Task: estimate the PBEsol result for tetragonal Ru2SmGe2 (I4/mmm).
Answer: average volume per atom 18 Å³ per atom
Experimentally, Ru2SmGe2 (I4/mmm) has a volume of 17.88 Å³/atom (diffraction).

Task: estimate the LDA result for tetragonal Ga3TlS4 (I422).
Answer: average volume per atom 21 Å³ per atom

Task: estimate the r2SCAN result for orthorhombic Fe4ZrSiGe (Cmmm) (remark: doubtful).
Answer: average volume per atom 14 Å³ per atom

Task: estimate the r2SCAN result for orthorhombic YbNi (Pnma).
Answer: average volume per atom 20 Å³ per atom

Task: estimate the SevenNet-l3i5 (machine-learned potential) result for monoclinic PdV5 (C2/m).
Answer: average volume per atom 14 Å³ per atom

Task: estimate the PBEsol result for monoclinic InAlGaPdIr2Ta3 (Pm).
Answer: average volume per atom 16 Å³ per atom

Task: estimate the PET-OMat-S (machine-learned potential) result for MnFe5PtNi (Amm2).
Answer: average volume per atom 12 Å³ per atom

Q: What does SevenNet-l3i5 (machine-learned potential) give for Ti6Ga2C (Fm-3m)?
A: The average volume per atom is 15 Å³ per atom.

Q: What does rVV10 give for orthorhombic MoWS3Se (Pmc21)?
A: The average volume per atom is 19 Å³ per atom.

Task: estimate the r2SCAN result for Heusler InCu2Y (Fm-3m).
Answer: average volume per atom 18 Å³ per atom
Experimentally, InCu2Y (Fm-3m) has a volume of 17.98 Å³/atom (diffraction).

Q: What does r2SCAN give for V3CrMoAl (I4/mmm)?
A: The average volume per atom is 14 Å³ per atom.

Task: estimate the PBEsol result for BaZnBiSb (I4/mmm).
Answer: average volume per atom 30 Å³ per atom

Task: estimate the HSE06 result for rhombohedral Sn2Sr3GeF18 (R32).
Answer: average volume per atom 17 Å³ per atom

Task: estimate the r2SCAN result for tetragonal Rh4CrTi5 (P4/mmm).
Answer: average volume per atom 15 Å³ per atom

Q: What does r2SCAN give for tetragonal PtNiTi2Ge2 (P-4m2)?
A: The average volume per atom is 16 Å³ per atom.

Q: What does r2SCAN give for Co2Cu3NiAl6 (Pm)?
A: The average volume per atom is 12 Å³ per atom.

Q: What does MACE-MPA-0 (machine-learned potential) give for Pb3Sn3Te2Se4 (Cm)?
A: The average volume per atom is 31 Å³ per atom.

Q: What does PET-OMat-S (machine-learned potential) give for orthorhombic CuIr (Fddd)?
A: The average volume per atom is 13 Å³ per atom.

Q: What does PET-OMat-S (machine-learned potential) give for MgPb3S2Se2 (R-3m)?
A: The average volume per atom is 26 Å³ per atom.

Q: What does HSE06 give for La2GaAl4Si (Amm2)?
A: The average volume per atom is 21 Å³ per atom.

Q: What does PET-MAD-S 1.6 (machine-learned potential) give for tetragonal BiAgF4 (P4/mmm)?
A: The average volume per atom is 15 Å³ per atom.

Task: estimate the r2SCAN result for mu-Fe6Nb7.
Answer: average volume per atom 15 Å³ per atom

Q: What does r2SCAN give for monoclinic AlPd3PtNi3 (C2/c)?
A: The average volume per atom is 13 Å³ per atom.

Task: estimate the r2SCAN result for L21 AlMn2Ti (remark: doubtful).
Answer: average volume per atom 13 Å³ per atom

Task: estimate the r2SCAN result for cubic GaAgScLa (F-43m).
Answer: average volume per atom 24 Å³ per atom

Q: What does SevenNet-l3i5 (machine-learned potential) give for tetragonal Rh2SrAs2 (I4/mmm)?
A: The average volume per atom is 20 Å³ per atom.

Task: estimate the PET-OMat-S (machine-learned potential) result for tetragonal NbTaB2 (P4/mmm).
Answer: average volume per atom 12 Å³ per atom

Q: What does r2SCAN+D3(BJ) give for Re2SeTe3 (P-1)?
A: The average volume per atom is 25 Å³ per atom.

Q: What does PBEsol give for TaTi3Pt2Al6 (P3m1)?
A: The average volume per atom is 15 Å³ per atom.

Q: What does rVV10 give for orthorhombic TeBiCl (Cmc21)?
A: The average volume per atom is 34 Å³ per atom.

Q: What does PBEsol give for Y2GaTe (R-3m)?
A: The average volume per atom is 26 Å³ per atom.

Task: estimate the MACE-MPA-0 (machine-learned potential) result for monoclinic WSe3O12 (C2).
Answer: average volume per atom 11 Å³ per atom